Computed values

Calculations on SrPd7 (Fm-3m) with DFT (LDA) yield a mean atomic volume of 15.5 Å^3/atom.

Calculations on Au2Nb3 (I4/mmm, No. 139) (+1.5% uniaxial strain along [100]) with BLYP yield a mean atomic volume of 18.9 Å^3/atom. When unstrained Au2Nb3 (I4/mmm) is measured, the volume is 17.34 Å³/atom (diffraction).

With DFT (r2SCAN), we obtain for Ta2RuAl3 (R-3m) a mean atomic volume of 15.3 Å^3/atom.

Calculations on RhNaTe2 (R-3m, No. 166) with PET-OMat-S (machine-learned potential) yield a mean atomic volume of 26.0 Å^3/atom.

Calculations on Ga2ZnSe2S2 (C2, No. 5) with DFT (r2SCAN) yield a mean atomic volume of 22.4 Å^3/atom.

Calculations on TiZrSe2Te2 (P3m1, No. 156) (-1% uniaxial strain along [11-20]) with r2SCAN+D3(BJ) yield a mean atomic volume of 26.3 Å^3/atom.

With hybrid DFT (HSE06), we obtain for Ga2Ti3Zr3P (P-62m, No. 189) a mean atomic volume of 17.7 Å^3/atom.

With SevenNet-0 (machine-learned potential), we obtain for beta-Co2As2O7 (C2/m, No. 12) (at 5 GPa) a mean atomic volume of 11.7 Å^3/atom. When Co2As2O7 (P-1) at ambient pressure is measured, the volume is 11.81 Å³/atom (295 K, diffraction).

With AM05, we obtain for In3LiSc3Si2 (P-62m, No. 189) a mean atomic volume of 18.8 Å^3/atom.

Calculations on AlZnTi6 (Pm-3, No. 200) with BEEF-vdW yield a mean atomic volume of 16.4 Å^3/atom.

With PET-MAD-S 1.6 (machine-learned potential), we obtain for BiLuRa2O6 (Fm-3m, No. 225) a mean atomic volume of 16.2 Å^3/atom.

Calculations on BaLuO6I (P312) with hybrid DFT (HSE06) yield a mean atomic volume of 16.6 Å^3/atom.

With PET-MAD-S 1.6 (machine-learned potential), we obtain for Mg2SiTe4 (I-42m, No. 121) a mean atomic volume of 34.7 Å^3/atom.

With SevenNet-0 (machine-learned potential), we obtain for benitoite-type BaSi4O9 a mean atomic volume of 12.7 Å^3/atom.

Calculations on stannite ZnCu2SiTe4 (I-42m, No. 121) (at 6 GPa) with DFT (r2SCAN) yield a mean atomic volume of 24.4 Å^3/atom.

Calculations on HgCd4Se2Te3 (R3m) with DFT-PBEsol yield a mean atomic volume of 31.8 Å^3/atom.

Calculations on NiZnGaAl (F-43m) with optB88-vdW yield a mean atomic volume of 14.0 Å^3/atom.

With HISS+SOC, we obtain for TaN (P-62m) a mean atomic volume of 11.1 Å^3/atom. In the lab, TaN (P-62m) shows a volume of 11.34 Å³/atom (diffraction).

Calculations on Ta2NbC3 (P4/nmm) with DFT-PBEsol yield a mean atomic volume of 11.0 Å^3/atom.

Calculations on SnHg2SiAs4 (I-4, No. 82) (+1% biaxial strain in the (001) plane) with SG4 yield a mean atomic volume of 26.0 Å^3/atom.

With DFT (r2SCAN), we obtain for CdIrSr2 (Cm, No. 8) a mean atomic volume of 35.8 Å^3/atom.

Calculations on NaICl2 (C2/c) (+1% biaxial strain in the (001) plane) with WC yield a mean atomic volume of 30.6 Å^3/atom.

Calculations on D022 Pd3Nb (I4/mmm, No. 139) (-1.5% biaxial strain in the (110) plane) with hybrid DFT (HSE06) yield a mean atomic volume of 14.9 Å^3/atom. Measurements on unstrained Pd3Nb (I4/mmm) find a volume of 15.01 Å³/atom (diffraction).

Calculations on AgRhMoW (Pmmm, No. 47) with MACE-MPA-0 (machine-learned potential) yield a mean atomic volume of 15.6 Å^3/atom.

Calculations on Bi2Pd8PtNi (C2/m, No. 12) (at 1.5 GPa) with DFT (r2SCAN) yield a mean atomic volume of 15.9 Å^3/atom.

With hybrid DFT (HSE06), we obtain for HfAu4Si (Cmmm) a mean atomic volume of 17.8 Å^3/atom.

Calculations on Ga2MnV (F-43m, No. 216) with DFT (LDA) yield a mean atomic volume of 12.3 Å^3/atom.

With PET-OMAD-S (machine-learned potential), we obtain for SrAgCuZn (R3m) a mean atomic volume of 21.8 Å^3/atom.

Calculations on InCaSrNaBr6 (R3, No. 146) with HSE03+SOC yield a mean atomic volume of 35.7 Å^3/atom.

Calculations on BiCa4Se2I (I4/mmm, No. 139) with WC yield a mean atomic volume of 29.3 Å^3/atom.

With hybrid DFT (HSE06), we obtain for SnCdN2 (I-42d, No. 122) a mean atomic volume of 15.5 Å^3/atom.

With DFT-PBEsol, we obtain for β-K2SO4-type Ba2SiO4 a mean atomic volume of 15.6 Å^3/atom. Experimentally, it has a volume of 15.84 Å³/atom (diffraction).